MgTm4Ni (F-43m): calculated and measured properties

Lattice constant a. Calculations give 13.41 Å with DFT (PBE). Measurements give 13.429 Å (X-ray diffraction).